formula	symmetry	case	theory	remark	result	observed
2H-MoTe2	P63/mmc	+1.5% biaxial strain in the (11-20) plane, other dimensions held	HSE06	-	computed minimum vertical band gap 1.338 eV; harmonic mean of the directional hole effective masses 1.194 m₀	unstrained MoTe2 (P63/mmc): smallest direct gap = 1.03 eV (room-temperature photoluminescence)
CaNiF6	R-3	+3.6% biaxial strain in the (11-20) plane, other dimensions held	HSE06	-	computed minimum vertical band gap 4.344 eV; median energy of optical transitions 6.907 eV; strain-induced change in total energy 4.631 meV per atom; mean in-plane stress σ_∥ (positive = tensile) 1.961 GPa	-
ZnCd2PbSe4	#8	ε_biax = +1.6% in the (010) plane	HSE06	-	computed minimum vertical band gap 1.851 eV; strain-induced change in total energy 3.069 meV per atom; mean in-plane stress σ_∥ (positive = tensile) 1.031 GPa	-
UO3 (uranic oxide)	#19	-	HSE06	-	computed minimum vertical band gap 3.832 eV	UO3 (P21): band gap = 2.17 eV (experimental value quoted from Idriss)
MoWSeTe3	#187	-	HSE06	-	computed minimum vertical band gap 0.686 eV	-
Zn3NaKO4	#8	ε_biax = +2.25% in the (001) plane	HSE06	-	computed minimum vertical band gap 2.862 eV	-
Nb2SbO7F	#65	+3% biaxial strain parallel to (001), zero out-of-plane strain	HSE06	-	computed minimum vertical band gap 3.131 eV; strain-induced change in total energy 35.02 meV per atom; mean in-plane stress σ_∥ (positive = tensile) 14.86 GPa	-
C12H14N2O2Se4	#14	-	HSE06+D3	-	computed minimum vertical band gap 1.851 eV	-
Rb2Sb2TeSe3	#1	-	B3LYP	-	computed minimum vertical band gap 2.478 eV	-
GaAlP2Te4Se4	#1	-0.5% strain applied along the [100] axis	GLLB-SC	-	computed minimum vertical band gap 1.568 eV	-
ZrSe2 (zirconium(IV) selenide)	#166	-	LDA	-	computed minimum vertical band gap 0.995 eV	ZrSe2 (P-3m1): smallest direct gap = 1.61 eV
Ba3SrPd2O6	C2	-	LDA	doubtful: the gap is so narrow that the bands may be crossed or inverted	computed minimum vertical band gap 0.067 eV	-